Compound & Symmetry & Case & Functional & Remark & Result & experiment \\
\hline
monoclinic ordered MoSSe₀.₅Te₀.₅ & Cm, no. 8 & -2% (100) biaxial strain & r²SCAN+D3(BJ) & - & ΔE vs. the undeformed cell 11.94 meV atom⁻¹; ⟨σ∥⟩ (tension positive) -4.879 GPa & - \\
AuInTe2 & R3m & - & PBEsol & - & density of states within about 0.2 eV of the Fermi energy 0.236 states/eV per atom; mean magnitude of the group velocity on the Fermi surface 4.516 10⁵ m/s; VRH shear modulus G 11.98 GPa; aggregate Young's modulus Y (VRH) 33.22 GPa; stiffness matrix element C11 77.28 GPa; stiffness matrix element C12 53.03 GPa & - \\
orthorhombic Au₂SiS₃ & Cmc2₁, no. 36 & - & PBEsol & - & isotropic aggregate VS 1.188 km/s; θD from the mean sound velocity 138.0 K & - \\
orthorhombic ordered Hf₀.₅Zr₀.₅Ni₂Cu₃ & Immm, no. 71 & - & vdW-DF2 & - & density of states within about 0.4 eV of the Fermi energy 0.657 states/eV per atom; mixing energy relative to ZrNi₂Cu₃ and HfNi₂Cu₃ in the P6/mmm structure 0.137 meV atom⁻¹ & - \\
Li2CrInO4 & C2/m & - & r2SCAN & - & magnetization M 0.00 μ_B/atom & - \\
monoclinic CdZn₂SSe₂ & Cm, no. 8 & - & PET-OMAD-S (machine-learned potential) & - & compression modulus 62 GPa & - \\
SrOF & C2/m & - & PBEsol & - & computed lowest direct bandgap 3.744 eV & - \\
cubic BN & - & applied [110]–[001] shear of +0.75% & HSE06 & without LO-TO splitting & highest Γ-point phonon frequency 1093 cm⁻¹ & unstrained BN (F-43m): highest zone-centre phonon = 1054 cm⁻¹ \\
trigonal CsPtO₆I & P312, no. 149 & - & PBEsol & - & ΔHf -0.82 eV/atom & - \\
SiGe9 & I-4m2 & -1.6% uniaxial strain along [110] & HSE06 & - & unit-cell edge length a 3.978 Å; unit cell dimension c 28.40 Å; mass density 5.038 g/cc; mean nearest-neighbour (NN) spacing 2.440 Å; shortest Ge–neighbor distance in the first coordination shell 2.416 Å; maximum first-shell Ge–neighbour separation r_max 2.453 Å & - \\
tetragonal LaSeF & P4/nmm, no. 129 & lattice fixed to that of YSeF & r2SCAN & doubtful & relative permittivity εr (electronic contribution, averaged over directions) 6.327; orientationally averaged refractive index in the long-wavelength limit 2.515 & - \\
Mg2SnGeSe6 & R3 & - & PET-OMAD-S (machine-learned potential) & without LO-TO splitting & highest Γ-point phonon frequency 257 cm⁻¹ & - \\
monoclinic Li₂HfBr₂I₄ & C2/m, no. 12 & - & r2SCAN & - & computed lowest direct bandgap 2.538 eV & - \\
monoclinic ordered Sn₀.₅Ge₀.₅Se₂ & C2/m, no. 12 & -0.75% (100) biaxial strain & rVV10 & - & ΔE vs. the undeformed cell 0.885 meV atom⁻¹; ⟨σ∥⟩ (tension positive) -0.700 GPa & - \\
tetragonal ordered TiZn₀.₇₅Hg₀.₂₅ & I4/mmm, no. 139 & - & PBEsol & - & computed bandgap energy 0.00 eV & - \\
tetragonal Y₂PtO₂ & I4/mmm, no. 139 & - & SevenNet-l3i5 (machine-learned potential) & without LO-TO splitting & highest Γ-point phonon frequency 534 cm⁻¹ & - \\